Compound; Space group; Case; Theory; Remark; Result; experiment
MnFe7; I4/mmm; -; PET-OMat-S (machine-learned potential); -; wavenumber of the lowest-lying optical phonon at the Brillouin zone centre (negative if imaginary) 194.0 cm-1; -
C24H18N6; P-1; at 0.5 GPa; HSE06+D3; -; calculated minimum vertical band gap 0.644 eV; -
LaNa3Se3; R-3; -; r²SCAN; doubtful; conduction-band effective mass 0.41 m_0; -
Ba2Zn3; R-3m; -; MACE-MPA-0 (machine-learned potential); -; cell volume per atom 34.3 Å^3/atom; -
Sr4ZnO5; I4/m; -; MVS; -; calculated E_g 3.71 eV; -
cubic barium titanium oxide; Pm-3m; -; PET-MAD-S 1.6 (machine-learned potential); -; "polycrystalline longitudinal sound velocity 7.278 km s⁻¹; transverse wave speed c_T in a polycrystalline solid 4.339 km s⁻¹; Debye temperature derived from elastic moduli 612.3 K"; BaTiO3 (P4mm): longitudinal speed of sound 5.47 km/s (thickness mode of piezoelectric plate), transverse speed of sound 3160 m/s (298 K, poled ceramic, constant D)
Sn2MgO3; Pmn21; -; r2SCAN+D3(BJ); -; enthalpy of formation -1.71 eV atom⁻¹; -
Mg3Sn3Se2Te4; C2/m; +2% uniaxial strain along [001]; HSE06; -; "lattice parameter a 18.53 Å; unit-cell parameter b 4.258 Å; length of lattice vector c 8.811 Å; D_calc 5.405 g/cc; average distance from each atom to its closest neighbor 2.896 Å; shortest Te–neighbor distance in the first coordination shell 2.932 Å"; -
Cr4CP3; C2; -; PET-MAD-S 1.6 (machine-learned potential); -; cell volume per atom 11.2 Å^3/atom; -
ordered Hf0.75Zr0.25Se2; Pmmm; -; LAK; -; N(E) within ~0.4 eV of E_F 0.243 states/eV per atom; -
α-tin(II) sulfide; -; +0.8% biaxial strain in the (001) plane; PBEsol; doubtful: it relaxed to a cell whose proportions differ from the given one's by over 8%; cell volume per atom 23.6 Å^3/atom; unstrained SnS (Pnma): volume 24.31 Å³/atom (diffraction)
AlBNAs; P3m1; on the lattice of AlBNP; PBEsol; -; N(E) within ~0.4 eV of E_F 0.175 states/eV per atom; -
CaLaFe4Ge4; P4/mmm; -; optB86b-vdW+SOC; -; "N(E) within ~0.2 eV of E_F 0.939 states/eV per atom; largest on-site spin moment 0.483 μ_B; magnitude of the largest atomic orbital magnetic moment 0.013 μ_B"; -
LuOF; R-3m; on the lattice of TbOF; PBEsol; -; conduction-band effective mass 0.39 m_0; -
Zr6C; P-31m; -; LDA; -; cell volume per atom 20.0 Å^3/atom; -
CuNiS2; P63/mmc; -; PBEsol+SOC; -; N(E) within ~0.2 eV of E_F 0.610 states/eV per atom; -
PbV2O6 (lead(II) metavanadate); P-31m; -; r²SCAN; -; direction-averaged hole mass m_h (harmonic mean) 0.596 m_0; -
NbAg2; P6/mmm; on the lattice of NbCu2; r²SCAN; -; Debye temperature derived from elastic moduli 485.3 K; -
Y2MnZrS6; R3; spins parallel; PBEsol; -; largest on-site spin moment 4.157 μ_B; -
In2Al4As5Sb; P3m1; -; PBEsol; -; "G_VRH 31.77 GPa; Hill-averaged Young's modulus 81.57 GPa; C11 108.5 GPa; C12 44.39 GPa; C13 32.71 GPa"; -
Mo5RhPt2; P3m1; -; PBEsol; -; N(E) within ~0.2 eV of E_F 0.947 states/eV per atom; -
TiSn4S4Se6; P3m1; -; rev-vdW-DF2; -; "strong-absorption onset (α = 10 μm⁻¹) 1.430 eV; optical reflectivity at a wavelength of 589 nm 35.95 %; refractive index at a wavelength of 589 nm 3.539; extinction coefficient κ (λ = 589 nm) 1.224; refractive index at a wavelength of 193 nm 1.315; extinction coefficient κ (λ = 193 nm) 2.307"; -
ordered ZrS0.8Se1.2; P3m1; -; HSE06+D3(BJ); -; calculated E_g 1.03 eV; -
Mg4Pt3In; P4/mmm; -; PET-OMat-S (machine-learned potential); -; wavenumber of the lowest-lying optical phonon at the Brillouin zone centre (negative if imaginary) 56.21 cm-1; -